Within r²SCAN+rVV10, monoclinic NaPbBiTe₃ (Cm, monoclinic) is found to have a mean atomic volume of 33.0 A^3/atom.
Within r²SCAN+rVV10, Zr2PSe2 (R-3m) is found to have a heat of formation of -1.57 eV/atom.
monoclinic SiPN₃ (Cc, monoclinic) was studied in r2SCAN meta-GGA, where its calculated energy band gap equals 4.89 eV.
Na3CuTe2 (Ibam) was studied in HSE06 hybrid DFT, where its calculated direct band gap equals 2.00 eV.
cubic GaCr₄S₈ (F4̄3m, cubic) was studied in DFT (PBE), where its heat of formation equals -0.70 eV/atom.
Within r2SCAN meta-GGA, Li2CrO3 (Fddd) is found to have a net spin moment of 0.00 μB per atom.
Within DFT (PBE), hexagonal HfCuGa (P6̄m2, hexagonal) is found to have an elastic shear modulus of 77 GPa and an E of 193 GPa.
Within r²SCAN+rVV10, tetragonal LuBi₂O₄Cl (P4/mmm, tetragonal) is found to have a density of 8.92 g cm⁻³, an E_compound − E_competing phases of -66 meV/atom and a cohesive energy Ec of 5.08 eV/atom.
orthorhombic lithium aluminate (Cmc2₁, orthorhombic) (nonmagnetic calculation) was studied in r²SCAN+U, where its heat of formation equals -3.00 eV/atom. As measured, LiAlO2 (phase not stated) has a formation enthalpy of -1190 kJ/mol (298 K).
orthorhombic MnFeSi (Pnma, orthorhombic) was studied in r2SCAN meta-GGA, where its largest local moment equals 3.14 μ_B, its spontaneous magnetization equals 1.60 T, its magnitude of the spin polarisation P at the Fermi energy equals 42 % and its energetic preference for ferromagnetism over the lowest-lying alternative ordering equals 129 meV per magnetic atom.
tetragonal Na₂Hg₂MnS₄ (P4₂/n, tetragonal) was studied in DFT (PBE), where its heat of formation equals -0.56 eV/atom.
orthorhombic Sc₃RuC₄ (Immm, orthorhombic) was studied in r2SCAN meta-GGA, where its elastic shear modulus equals 121 GPa and its E equals 300 GPa.
Within r²SCAN+rVV10, cubic CaIn₂Se₄ (Fd3̄m, cubic) is found to have a heat of formation of -1.05 eV/atom.
orthorhombic InAlSnCl₆ (Pna2₁, orthorhombic) was studied in r2SCAN meta-GGA, where its heat of formation equals -1.39 eV/atom.
hexagonal Rb₂OsO₄ (P6₃/mcm, hexagonal) was studied in r2SCAN meta-GGA, where its mean atomic volume equals 17.9 A^3/atom.
monoclinic RaSrI₄ (P2₁, monoclinic) was studied in HSEsol, where its heat of formation equals -1.91 eV/atom.
GdCuGa (Pnma) was studied in r2SCAN meta-GGA, where its elastic shear modulus equals 41 GPa and its E equals 105 GPa.
Cu3SiTe3 (R-3) was studied in r2SCAN meta-GGA, where its mean atomic volume equals 28.9 A^3/atom.
Within r2SCAN meta-GGA, hexagonal rubidium fluoride (P6₃/mmc, hexagonal) is found to have a heat of formation of -2.86 eV/atom. In the lab, RbF (Fm-3m) shows a formation enthalpy of -557.7 kJ/mol, or -2.89 eV/atom (298 K).
fergusonite lanthanum niobate (C2/c, monoclinic) was studied in HSE06 hybrid DFT, where its calculated direct band gap equals 5.44 eV. Experiment gives it an optical gap of 4.35 eV (from a fit that allows for excitons, at an unstated temperature, by diffuse reflectance, on a powder).
tetragonal EuCo₂As₂ (I4/mmm, tetragonal) was studied in r2SCAN meta-GGA, where its density equals 8.29 g cm⁻³, its cohesive energy Ec equals 4.13 eV/atom and its total density of states (TDOS) at EF equals 0.52 per eV per atom.
monoclinic NbRh (P2/m, monoclinic) was studied in r2SCAN meta-GGA, where its net spin moment equals 0.00 μB per atom.
Within r²SCAN+U, Mn7In2O10 (R3m) is found to have a heat of formation of -1.91 eV/atom.
tetragonal potassium azide was studied in G₀W₀@r²SCAN, where its offset of the lowest direct bandgap above the fundamental bandgap in one-shot GW before excitonic corrections equals 0.00 eV.